Calculated properties

Within r2SCAN meta-GGA, F12 In1 Sc1 Y2 (I-42m, tetragonal) is found to have an effective mass of electrons of 0.92 m_e.
Within DFT (PBE), the Al2 As1 P1 (11-20) surface (R3m, rhombohedral) (thickness t = 6.0 Å) is found to have a surface energy of 0.84 J/m².
Within PET-OMAD-S (machine-learned potential), GeSb2Se4 (R3m) (remark: doubtful: it includes the strain energy of another functional's geometry) is found to have an enthalpy of formation of -0.23 eV/atom.
the Al3 Ba3 Ge2 Si1 (10-10) surface (R32, rhombohedral) (thickness t = 8.7 Å) was studied in r²SCAN+D3(BJ) (remark: doubtful: it includes the strain energy of another functional's geometry), where its surface energy equals 0.92 J/m².
the Ge1 Si1 (100) surface (C2/c, monoclinic) (film thickness: 9.6 Å, termination: H) was studied in DFT (PBEsol), where its ionization potential equals 4.60 eV.
Within PET-OMat-S+D3(BJ) (machine-learned potential), a nanosheet of Ga4 S1 Se3 (Cm, monoclinic) (thickness 1 layer) is found to have a cleaving energy of 0.30 J/m².
Within DFT (PBE), the Se1 Te1 (100) surface (C2, monoclinic) (thickness t = 16.7 Å) is found to have an electron affinity (EA) of 4.70 eV.
Within DFT (PBE), a neutral Ge vacancy in a sheet of GeS (32-atom cell, S-rich) is found to have an E_form of 1.23 eV.
Within MACE-MPA-0+D3(BJ) (machine-learned potential), the Al1 Ga1 N2 (11-20) surface (P3m1, trigonal) (thickness t = 4.7 Å) is found to have a surface energy of 2.30 J/m².
Within PET-OMat-S (machine-learned potential), As1 Ga1 In1 N1 (P3m1, trigonal) is found to have a V/N of 19.5 Å^3/atom.
Within DFT (PBEsol), Ga substituting for Co in CoNi2Al3 (P-3m1) (1 in 6) is found to have an energy of substitution of 1.36 eV.
Within r²SCAN0, a neutral selenium-site vacancy (V_Se) (site 5 of 5) in Be3 Cd1 Hg1 Se5 (Imm2, orthorhombic) (calculated in a cell of 50 atoms) is found to have a computed largest gap near EF of 3.098 eV and a computed ε(lowest unoccupied) − ε(highest occupied) of 3.098 eV.
the La1 O3 Y1 (10-10) surface (R32, rhombohedral) (thickness t = 3.5 Å) was studied in r2SCAN meta-GGA, where its ionization potential equals 5.11 eV.
The (001) surface of tetragonal scheelite BiVO4 (I41/a) (11.6 Å film) was studied in DFT (PBEsol), where its computed Eg (direct) equals 2.112 eV.
Measurements on Fe3Pt (Pm-3m) find a volume of 14.49 Å³/atom (diffraction). L12 Fe3Pt (Pm-3m) was studied in DFT (PBEsol), where its V/N equals 12.4 Å^3/atom.
Within PET-MAD-S 1.6 (machine-learned potential), Pd1 Se1 (P6_3/mmc, hexagonal) is found to have an enthalpy of formation of -0.30 eV/atom.
A niobium substitutional on tin (Nb_Sn) (next to 6 Se) in S1 Se3 Sn2 (P-3m1, trigonal) (with 8.33% niobium) was studied in PBE+D3(BJ) (remark: doubtful), where its net spin magnetic moment per cell equals 0.247 Bohr magnetons and its maximum atom-resolved spin moment equals 0.075 Bohr magnetons.
Within DFT (PBEsol), a neutral cesium-site vacancy (V_Cs) in Cl4 Cs2 Pd1 (P4/mmm, tetragonal) (calculated in a cell of 28 atoms) is found to have a net spin magnetic moment per cell of 0.999 Bohr magnetons and a maximum atom-resolved spin moment of 0.138 Bohr magnetons.
HfSnO4 (Pmma) was studied in AM05, where its mh* (harmonic average over directions) equals 3.844 m_e.
Within DFT (PBEsol), the Hf1 Nb1 O4 (100) surface (I-4m2, tetragonal) (thickness t = 6.0 Å) is found to have a surface energy of 0.93 J/m².
Within DFT (PBE), Ga substituting for Au (site 1 of 3) in Au2CuSn3 (P-31m) (12.5% Ga) is found to have a unit-cell edge length a of 7.578 Å, a c lattice constant of 5.411 Å, a ⟨dNN⟩ (dopant site, 8-fold coordination) of 2.832 Å and a ΔV/V (per-atom volumes) of 0.535 %.
Within HSE06@PBE, the (11-20) surface of MgZnSe2 (P3m1) (8.3 Å film) is found to have an ionization potential of 6.71 eV.
the Cd1 O2 Zn1 (010) surface (Cm, monoclinic) (thickness t = 6.8 Å) was studied in DFT (PBE), where its computed Eg (direct) equals 0.870 eV.
Within DFT (PBE), In3P2Sb (I-4m2) (remark: doubtful: it includes the strain energy of another functional's geometry) is found to have an enthalpy of formation of -0.17 eV/atom.